Simulation summary

Compound & Space group & Theory & Average volume per atom [Å^3/atom] & lab value \\
\hline
orthorhombic SrPbO$_{2}$ & Fdd2 & rev-vdW-DF2 & 17.8 & - \\
MnSeO3 & Cc & r²SCAN+U & 15.3 & MnSeO3 (P21/c): volume 14.35 Å³/atom (293 K, diffraction) \\
HfPt2CdSb2 & I-42d & r²SCAN & 21.9 & - \\
orthorhombic Th$_{3}$Re$_{5}$Si$_{5}$ & Amm2 & r²SCAN & 18.8 & - \\
monoclinic K$_{2}$ZnI$_{4}$ & P2$_{1}$ & r²SCAN+rVV10 & 39.8 & - \\
triclinic K$_{8}$Cu$_{2}$Mo$_{3}$O$_{16}$ & P1 & r²SCAN & 18.9 & - \\
Heusler Co$_{2}$TaGa & - & r²SCAN & 12.9 & volume 12.99 Å³/atom (diffraction) \\
monoclinic NaB$_{3}$O$_{5}$ & P2$_{1}$ & r²SCAN & 9.6 & NaB3O5 (P21/c): volume 11.12 Å³/atom (diffraction) \\
NaCl-type AgF & - & PBE0 & 15.6 & volume 14.89 Å³/atom (diffraction) \\
cubic IrAsSe & P2$_{1}$3 & GGA-PBE & 18.1 & - \\
tetragonal Cs$_{2}$CaH$_{4}$ & I4/mmm & r²SCAN+rVV10 & 22.7 & - \\
monoclinic NbS$_{2}$ICl & Cm & r²SCAN+rVV10 & 25.7 & - \\
rhombohedral LiReO$_{4}$ & R-3m & GGA-PBE & 22.6 & LiReO4 (P-1): volume 14.47 Å³/atom (diffraction) \\
rhombohedral SrMnO$_{2}$ & R-3m & r²SCAN+U & 13.8 & - \\
monoclinic Sb$_{2}$C$_{6}$AsF$_{9}$ & Pm & r²SCAN+rVV10 & 13.9 & - \\
orthorhombic Tl$_{3}$VO$_{4}$ & Imm2 & r²SCAN+rVV10 & 18.9 & - \\
BeCr2O7 & I41 & r²SCAN+U & 27.2 & - \\
orthorhombic ZrI$_{2}$ & Pnma & r²SCAN+rVV10 & 32.3 & ZrI2 (P21/m): volume 31.61 Å³/atom (diffraction) \\
Rb2SrSnTe4 & I-42m & r²SCAN+rVV10 & 38.2 & - \\
CuAuI4 & P2/c & HSE & 38.4 & - \\
orthorhombic Ra$_{2}$BN$_{2}$H & Cmcm & r²SCANh & 21.1 & - \\
tetragonal BeAl$_{2}$Te$_{4}$ & I-4 & r²SCAN+rVV10 & 28.7 & - \\
orthorhombic Sr$_{2}$Pb & Pnma & r²SCAN+rVV10 & 38.3 & volume 38.47 Å³/atom (diffraction) \\
tetragonal SrNiSn$_{2}$Sb & I4mm & r²SCAN & 24.9 & - \\